DFT results

formula  space group  system  method  result  lab value
AlSc₃N₄  R3̄m, No. 166  -  PBE  a 3.128 Å; lattice constant c 30.49 Å; density 4.200 g/cm3; mean distance to the closest neighbouring atom 2.196 Å; shortest bond length from Al to its first coordination sphere 2.131 Å; longest Al bond length in the first coordination shell 2.131 Å  -
Cu2InAlO4  P-3m1  -0.5% uniaxial strain along [0001]  PBE  a 3.116 Å; lattice constant c 11.61 Å; density 5.661 g/cm3; mean distance to the closest neighbouring atom 1.915 Å; shortest bond length from In to its first coordination sphere 2.154 Å; longest In bond length in the first coordination shell 2.154 Å  -
V₃DyCs₄S₉  R3, No. 146  -  PBE  a 13.72 Å; lattice constant c 9.165 Å  -
defect chalcopyrite Ga₂CdTe₄  -  -  PBE  a 6.265 Å; lattice constant c 12.01 Å; density 5.372 g/cm3; mean distance to the closest neighbouring atom 2.701 Å  a = 6.093, c = 11.81 Å (defect chalcopyrite, 298 K), density = 5.63 g/cm³ (thiogallate type, directly measured density)
Hf2ZrMoN4  P3m1  +2% biaxial strain in the (0001) plane  PBEsol  a 3.101 Å; lattice constant c 11.22 Å; density 10.66 g/cm3; mean distance to the closest neighbouring atom 2.246 Å; shortest bond length from Mo to its first coordination sphere 2.219 Å; longest Mo bond length in the first coordination shell 2.282 Å  -
Cs₆OCl₄  R3̄c, No. 167  -  PBE  a 13.56 Å; lattice constant c 16.92 Å; density 3.535 g/cm3; mean distance to the closest neighbouring atom 3.126 Å; shortest bond length from Cs to its first coordination sphere 2.873 Å; longest Cs bond length in the first coordination shell 2.873 Å  a = 13.247, c = 16.58 Å (diffraction)
GaInNSb  R3m, No. 160  -  PBEsol  a 3.877 Å; lattice constant c 19.77 Å; density 6.200 g/cm3; mean distance to the closest neighbouring atom 2.181 Å; shortest bond length from Sb to its first coordination sphere 2.567 Å; longest Sb bond length in the first coordination shell 2.863 Å  -
fluorite-type CoSi2  Fm-3m  at 6 GPa  r2SCAN  a 5.264 Å; density 5.242 g/cm3; mean distance to the closest neighbouring atom 2.279 Å; shortest bond length from Co to its first coordination sphere 2.279 Å; longest Co bond length in the first coordination shell 2.279 Å; (V − V_0)/V_0 -2.787 %  CoSi2 (C1, Fm-3m) at ambient pressure: a = 5.35 Å; CoSi2 (fluorite, Fm-3m) at ambient pressure: density = 4.94 g/cm³ (pycnometry)
GaInN₂  P4̄m2, No. 115  (001) in-plane biaxial strain of +0.5%  PBEsol  a 3.353 Å; lattice constant c 4.754 Å; density 6.603 g/cm3; mean distance to the closest neighbouring atom 2.017 Å; shortest bond length from N to its first coordination sphere 1.976 Å; longest N bond length in the first coordination shell 2.141 Å  -
Ga₃PSb₂  P3m1, No. 156  -  PBE  a 4.216 Å; lattice constant c 20.88 Å; density 4.998 g/cm3; mean distance to the closest neighbouring atom 2.543 Å; shortest bond length from Sb to its first coordination sphere 2.623 Å; longest Sb bond length in the first coordination shell 2.704 Å  -
t-Te  -  uniaxial [112̄0] strain of -0.8%  PBE+D3(BJ)  a 4.308 Å; lattice constant c 5.988 Å; density 6.638 g/cm3; mean distance to the closest neighbouring atom 2.917 Å; shortest bond length from Te to its first coordination sphere 2.916 Å; longest Te bond length in the first coordination shell 2.919 Å  unstrained Te (hexagonal, P3121): a = 4.457, c = 5.927 Å; unstrained Te (rhombohedral, P3121): density = 6.232 g/cm³
GaInPAs  Cm, No. 8  (001) in-plane biaxial strain of +3%  PBE  a 14.14 Å; b-axis length 4.250 Å; lattice constant c 7.043 Å; density 4.649 g/cm3; mean distance to the closest neighbouring atom 2.498 Å; shortest bond length from In to its first coordination sphere 2.592 Å  -
PtSnSe₄  -  freestanding sheet  PBEsol  a 3.754 Å; b-axis length 6.486 Å; mean distance to the closest neighbouring atom 2.539 Å; geometric thickness (center to center of the outermost atoms) 3.000 Å; shortest bond length from Pt to its first coordination sphere 2.510 Å; longest Pt bond length in the first coordination shell 2.510 Å  -
GeSiCSn  P3m1, No. 156  (0001) in-plane biaxial strain of +2.4%  PBE  a 3.857 Å; lattice constant c 12.31 Å; density 4.843 g/cm3; mean distance to the closest neighbouring atom 2.215 Å; shortest bond length from C to its first coordination sphere 1.900 Å; longest C bond length in the first coordination shell 2.326 Å  -
Mg₃HgS₄  Pm, No. 6  at a pressure of 4.5 GPa  PBEsol  a 6.390 Å; b-axis length 3.989 Å; lattice constant c 6.817 Å; density 3.839 g/cm3; mean distance to the closest neighbouring atom 2.401 Å; average Mg-site bond length (4 nearest neighbors) 2.393 Å  -
GaIn₃Te₂Se₂  P3m1, No. 156  uniaxial [11̄00] strain of +0.5%  PBE+D3(BJ)  a 4.118 Å; lattice constant c 16.87 Å; density 5.561 g/cm3; mean distance to the closest neighbouring atom 2.678 Å; shortest bond length from Ga to its first coordination sphere 2.606 Å; longest Ga bond length in the first coordination shell 2.694 Å  -
TiFeBiPbO₆  Imm2, No. 44  (100) in-plane biaxial strain of -0.5%  r2SCAN  a 5.400 Å; b-axis length 5.368 Å; lattice constant c 9.126 Å; density 7.732 g/cm3; mean distance to the closest neighbouring atom 1.980 Å; shortest bond length from Pb to its first coordination sphere 2.516 Å  -
MoSi2C3  Imm2  -0.75% uniaxial strain along [100]  PBE  a 3.030 Å; b-axis length 9.661 Å; lattice constant c 4.642 Å; density 4.598 g/cm3; mean distance to the closest neighbouring atom 1.912 Å; shortest bond length from Si to its first coordination sphere 1.883 Å  -
GeSi3O8  C2  -1% biaxial strain in the (001) plane  PBE  a 7.134 Å; b-axis length 7.131 Å; lattice constant c 7.104 Å; density 2.618 g/cm3; mean distance to the closest neighbouring atom 1.639 Å; shortest bond length from Ge to its first coordination sphere 1.753 Å  -
CdHgTe2  P-4m2  at 3 GPa  PBEsol  a 4.512 Å; lattice constant c 6.354 Å; density 7.292 g/cm3; mean distance to the closest neighbouring atom 2.757 Å; shortest bond length from Hg to its first coordination sphere 2.765 Å; longest Hg bond length in the first coordination shell 2.765 Å  -
NiCo₃Si₈  I4/mmm, No. 139  (001) in-plane biaxial strain of +1.5%  PBEsol  a 5.418 Å; lattice constant c 10.48 Å; density 4.970 g/cm3; mean distance to the closest neighbouring atom 2.314 Å; shortest bond length from Co to its first coordination sphere 2.311 Å; longest Co bond length in the first coordination shell 2.315 Å  -
HfZrNi2Si4  Pm  -1.5% biaxial strain in the (001) plane  LDA  a 5.045 Å; b-axis length 3.759 Å; lattice constant c 5.692 Å; density 7.683 g/cm3; mean distance to the closest neighbouring atom 2.412 Å; shortest bond length from Ni to its first coordination sphere 2.326 Å  -
Mg₂Ca₂OF₆  Pmmn, No. 59  (001) in-plane biaxial strain of +2%  PBEsol  a 7.160 Å; b-axis length 7.590 Å; lattice constant c 5.127 Å; density 3.084 g/cm3; mean distance to the closest neighbouring atom 2.092 Å; shortest bond length from O to its first coordination sphere 2.017 Å  -
Ni₃Zr₃C  Fd3̄m, No. 227  -  PBE  a 11.80 Å  -